Computed values

La₁₁Co₄Tl₄In₅ (Cmmm)
functional: PBE
ΔHf: -0.38 eV per atom

WS₂ (Pa3̄), P = 0.5 GPa
functional: rev-vdW-DF2
density: 8.057 g/cm^3
avg. NN distance rNN: 2.418 angstrom
smallest separation between any tungsten atom and another atom: 2.418 angstrom
expt.: WS2 (2H, P63/mmc) at ambient pressure: density = 7.75 g/cm³

NiAs-type MnSe, (0001) biaxial strain, ε = +2%
functional: LDA
volume per atom: 17.8 Å^3/atom
expt.: unstrained MnSe (P63mc): volume = 24.70 Å³/atom (diffraction)

HgZnSe2 (P3m1), +2% uniaxial strain along [0001], other dimensions held
functional: PBEsol
remark: without LO-TO splitting
ω_max(Γ): 195 1/cm

beta-brass (CuZn) (Pm-3m)
functional: PET-OMat-S (machine-learned potential)
G_VRH: 33.03 GPa
E_Hill: 90.41 GPa
elastic stiffness constant C11: 122.7 GPa
elastic stiffness constant C12: 110.7 GPa
elastic stiffness constant C44: 83.52 GPa
VRH Poisson's ratio: 0.369
expt.: shear modulus = 36.9 GPa (298 K, Hill average of single-crystal elastic constants, ultrasonic), C11 = 129 GPa, C12 = 110 GPa (B2, single crystal, 298 K), C44 = 82.4 GPa (298 K, adiabatic), Poisson's ratio = 0.356 (298 K, adiabatic, Hill average of single-crystal elastic constants, ultrasonic); CuZn (bcc): Young's modulus = 98.067 GPa (polycrystal)

L12 PdFe₃
functional: PBE
remark: doubtful
average band velocity magnitude at EF: 2.781 10⁵ m/s

GaVSn₂ (R3m)
functional: r2SCAN
density of electronic states g(E) within roughly 0.2 eV on either side of the Fermi level: 0.798 states/eV per atom
average band velocity magnitude at EF: 3.801 10⁵ m/s

rock-salt CaTe (Fm-3m), -2% uniaxial strain along [001]
functional: PBEsol
theoretical energy gap: 1.30 eV
expt.: unstrained CaTe (Fm-3m): optical gap = 4.1 eV

Bi₂Se₂Te, two-dimensional (2D) nanosheet, in-plane strain: +0.75%, biaxial
functional: PBE+D3(BJ)
conduction band minimum below the vacuum level: 4.85 eV

Fe2Co3Au3 (P4mm)
functional: r2SCAN
ΔHf: 0.07 eV per atom

TiMo (C2/m), +1.5% uniaxial strain parallel to [001]
functional: EAM (force field)
elastic strain energy: 1.368 meV atom⁻¹
applied uniaxial stress (σ > 0 for tension): 1.689 GPa

Mg2PtPb (P63/mmc), at 1 GPa
functional: PBEsol
ΔV/V: -1.211 %

Mg₂BVO₆ (R3)
functional: rev-vdW-DF2
theoretical energy gap: 2.92 eV

Zn₂V₂SiO₇ (P4̄2₁m)
functional: PBE+U
a: 7.791 angstrom
unit-cell edge length c: 5.258 angstrom

Pt₄GeSi (P6̄m2), P = 6 GPa
functional: PBEsol
density of electronic states g(E) within roughly 0.2 eV on either side of the Fermi level: 0.481 states/eV per atom

Mo₄S₆SeTe (Pm)
functional: LDA
theoretical smallest direct gap: 1.087 eV